First-principles data

| Compound | Symmetry | System | Theory | E$_{f}$ [eV atom⁻¹] | observed |
|---|---|---|---|---|---|
| Nb6Si5 | Ibam | no spin | DFT-r2SCAN | -0.63 | - |
| Ge3 La2 V2 | P2/m | - | DFT-r2SCAN | -0.66 | - |
| Nb3C | P6322 | - | DFT-r2SCAN | -0.32 | - |
| B1 Ir5 Ni1 Sc1 Sn1 | Imm2 | - | DFT-r2SCAN | -0.46 | - |
| Al1 Cu3 Fe8 O16 | P$\bar{4}$m2 | - | r2SCAN+U | -1.58 | - |
| C1 N4 V2 | Cmc2$_{1}$ | - | DFT-r2SCAN | -0.54 | - |
| Ba2 Nb2 O5 | Cmcm | - | DFT-r2SCAN | -2.87 | - |
| Be3 Ni1 | Fm$\bar{3}$m | - | DFT-r2SCAN | -0.26 | - |
| orthorhombic perovskite CaMnO$_{3}$ | - | - | DFT-r2SCAN | -2.62 | formation enthalpy -1238 kJ/mol (powder) |
| Cu2 Hf1 O4 | P2$_{1}$ | - | DFT-r2SCAN | -2.02 | - |
| O6 Ru1 V2 | P2$_{1}$ | - | r2SCAN+U | -2.06 | - |
| Na3 Nb4 O24 Sr5 V4 | C2 | - | DFT-r2SCAN | -2.94 | - |
| ordered InTe$_{0.5}$S$_{2.5}$ | P1 | - | r2SCAN+rVV10 | -0.37 | - |
| perovskite CaNbO$_{3}$ | - | - | DFT-PBEsol | -2.90 | - |
| Au1 Bi1 W5 | P3m1 | - | DFT-r2SCAN | 0.05 | - |
| B1 Ir2 Sc2 | P2/m | - | DFT-r2SCAN | -0.93 | - |
| Cu3 O5 Zn2 | I4/mmm | - | DFT-r2SCAN | -0.96 | - |
| Ga1 Nb1 O2 | P$\bar{1}$ | - | DFT-r2SCAN | -2.05 | - |
| Mg1 Rb4 Te9 Ti4 | R3m | - | DFT-r2SCAN | -1.01 | - |
| Cu2 Fe2 S5 W1 | P1 | - | r2SCAN+rVV10 | -0.50 | - |
| Bi2 O6 Sn1 | P312 | - | DFT-r2SCAN | -1.31 | - |
| ordered PdSe$_{0.5}$S$_{0.5}$ | P4$_{2}$/m | - | r2SCAN+rVV10 | -0.42 | - |
| NaAuHfO3 | P-1 | - | DFT-r2SCAN | -2.34 | - |
| AlTiSe3 | P21/m | - | HSE06+D3 | -1.16 | - |